Simulation summary

Stillinger-Weber (force field) gives Cd5HgSe3Te3 (Cm) (+1% uniaxial strain along [100]) an energy difference ΔE with respect to the unstrained lattice of 0.576 meV per atom and a uniaxial normal stress (compression negative) of 0.601 GPa.
PET-MAD-S 1.6 (machine-learned potential) predicts that CuAu-I ordered InGaAs2 (at 1.5 GPa) has a lowest ω_opt(Γ) (< 0 if imaginary) of 63.97 cm^-1.
Stillinger-Weber (force field) gives CdHgSSe (P3m1, no. 156) (+1.5% uniaxial strain along [11-20]) an energy difference ΔE with respect to the unstrained lattice of 1.382 meV per atom and a uniaxial normal stress (compression negative) of 1.116 GPa.
Experiment gives unstrained LaAlO3 (R-3c) a band gap of 5.6 eV (single crystal, optical measurement). PBE gives cubic LaAlO3 (Pm-3m) (+3% uniaxial strain along [110]) a theoretical lowest direct bandgap of 3.291 eV.
PBEsol predicts that α-iron trifluoride (+1.12% shear strain between [11-20] and [1-100]) has a total magnetic moment per atom of 0.00 μB/atom.
vdW-DF-C09 gives Sn3SSe2 (P-3m1, no. 164) (at 3 GPa) an atomic volume of 25.1 Å³/atom.
PBE predicts that Zr3Si3N8 (R3, no. 146) (-0.8% uniaxial strain along [0001]) has an energy difference ΔE with respect to the unstrained lattice of 0.771 meV per atom and a uniaxial normal stress (compression negative) of -2.456 GPa.
LDA (VWN) predicts that TiVMn (Imma) has a theoretical electronic band gap of 0.00 eV.
PBE predicts that CsLaTiNbO6 (F-43m, no. 216) has an average DOS within approximately ±0.2 eV of the Fermi level of 0.229 states/eV per atom.
r2SCAN gives CaLaTi2O6 (Fm-3m) an average DOS within approximately ±0.2 eV of the Fermi level of 0.262 states/eV per atom.
PBE predicts that NiTiF6 (Fm-3m, no. 225) has an isotropic shear modulus μ (Hill approximation) of 39.47 GPa, an aggregate Young's modulus Y (VRH) of 103.1 GPa, a C11 of 208.5 GPa, a C12 of 28.89 GPa, a C44 of 21.08 GPa and a largest single-site spin moment (m_max) of 1.728 μ_B.
When Fe2B (I4/mcm) is measured, the saturation moment per atom is 1.28 μB (Al2Cu type, bulk magnetic measurements). PBE predicts that tetragonal diiron boride has a total magnetic moment per atom of 1.22 μB/atom.
PBE predicts that TiVO3 (R-3, no. 148) (+2% biaxial strain in the (11-20) plane, other dimensions held) has a largest single-site spin moment (m_max) of 1.639 μ_B, an energy difference ΔE with respect to the unstrained lattice of 10.58 meV per atom and a mean in-plane stress σ∥ (positive = tensile) of 7.935 GPa.
r2SCAN predicts that VNbO4 (Cmmm) (+1% biaxial strain in the (001) plane) has a total magnetic moment per atom of 0.33 μB/atom.
PBE predicts that Co2Al13Ge (Amm2, no. 38) has a theoretical electronic band gap of 0.00 eV.
r2SCAN predicts that Fe3Pt2Ni3 (P-4m2, no. 115) has a total magnetic moment per atom of 1.57 μB/atom.